DFT results

diamond cubic Si (space group Fd-3m), In on Si's site next to Pt on Si's site | hybrid DFT (HSE06) | binding energy E_b for In(Si)⁰ + Pt(Si)¹⁺ → (In(Si)-Pt(Si))¹⁺ (positive = bound): 1.27 eV | binding energy E_b for In(Si)¹⁻ + Pt(Si)¹⁺ → (In(Si)-Pt(Si))⁰ (positive = bound): 0.99 eV | binding energy E_b for In(Si)¹⁻ + Pt(Si)⁰ → (In(Si)-Pt(Si))¹⁻ (positive = bound): 0.67 eV
Ba8V7O22 (space group C2/m, monoclinic) | r2SCAN+U | volume: 15 A^3/atom; vs expt.: Ba8V7O22 (R-3m): volume = 14.90 Å³/atom (diffraction)
CaBi2PdO6 (space group R3, rhombohedral), (10-14) surface, O-terminated, with 2 O beneath, from the bulk band edges | hybrid DFT (HSE06) | electron affinity (EA): 2.5 eV
AgAlSeS (space group I212121, orthorhombic), (011) surface, Ag-terminated, with Se beneath, from the bulk band edges | hybrid DFT (HSE06) | electron affinity (EA): 3.6 eV